Task: estimate the MACE-MPA-0 (machine-learned potential) result for Ti₂Mo₅ (#12).
Answer: modulus of rigidity (Hill average) 79.52 GPa, Young's modulus (Voigt–Reuss–Hill average) 214.9 GPa, polycrystalline Poisson's ratio ν (Hill average) 0.351, longitudinal acoustic velocity (polycrystalline average) 6.347 km/s, aggregate shear-wave velocity V_S 3.040 km/s and θ_D from the mean sound velocity 405.0 K

Q: What does PBE give for the LiSr₂Ge₃ (010) surface (#58) (11.7 Å thin film)?
A: The work function φ is 2.05 eV.

Q: What does r2SCAN give for the (010) surface of Zr3WRu2Si3 (Amm2) (5.9 Å film)?
A: The work function φ is 3.94 eV.

Q: What does PBEsol give for ordered In₀.₂₅Al₀.₇₅As (#139)?
A: The near-Fermi-level density of states (DOS, window half-width ≈ 0.2 eV) is 0.485 states/eV per atom.

Task: estimate the PBE+D3 result for Sb₂Se₃ (#62).
Answer: volume 27.7 Å³/atom
Experiment gives it a volume of 26.92 Å³/atom (diffraction).

Q: What does r2SCAN give for a neutral zinc vacancy (VZn) in ordered Mg₀.₅Cd₀.₂₅Zn₀.₂₅O (#156) (32-atom simulation cell)?
A: The calculated largest spacing between adjacent energy levels near the Fermi level is 1.335 eV and the calculated energy gap between occupied and unoccupied states is 0.028 eV.

Q: What does PBE give for ordered CdSe₀.₇₅S₀.₂₅ (#221)?
A: The near-Fermi-level density of states (DOS, window half-width ≈ 0.4 eV) is 0.148 states/eV per atom.

Task: estimate the PBEsol result for a (110)-oriented film of NiAl (thickness ≈ 8 Å, Cu substituted for the outermost Al).
Answer: near-Fermi-level density of states (DOS, window half-width ≈ 0.2 eV) 0.523 states/eV per atom

Q: What does PBE give for the BC8 Sn (110) surface (hydrogen-terminated film, 5.6 Å thick)?
A: The CBM depth below vacuum is 3.90 eV.

Task: estimate the WC result for niobium at the hafnium position (NbHf) in ordered Hf₀.₂Zr₀.₈O₂ (#87) (1-in-4 replacement) (remark: doubtful: it includes the strain energy of another functional's geometry).
Answer: substitutional energy 3.62 eV

Q: What does PET-OMat-S (machine-learned potential) give for the RuNiAl₂ (110) surface (#123) (8.5 Å thin film)?
A: The γ_surf is 1.88 J/m2.

Q: What does r2SCAN+rVV10 give for a substitutional copper atom (CuAu) in fcc Au (1-in-27 replacement)?
A: The substitutional energy is -0.01 eV.

Task: estimate the LDA result for a neutral Te-on-Sb antisite in hexagonal Ge2Sb2Te5 (P-3m1) (36-atom cell).
Answer: calculated energy gap between occupied and unoccupied states 0.000 eV

Q: What does PBE give for the alpha-cristobalite SiO₂ (001) surface (8.8 Å thin film)?
A: The calculated min. direct gap is 3.928 eV.
As measured, bulk SiO2 (P42/mnm) has an optical gap of 8.75 eV (single crystal, 290 K, optical absorption threshold).

Q: What does PBE give for the CrB-type YGe (100) surface (8.6 Å thin film)?
A: The γ_surf is 1.50 J/m2.

Q: What does PBEsol give for a neutral carbon vacancy (VC) (site 3 of 3) in Hf₂Zr₂C₃ (#160) (28-atom simulation cell)?
A: The near-Fermi-level density of states (DOS, window half-width ≈ 0.4 eV) is 0.436 states/eV per atom.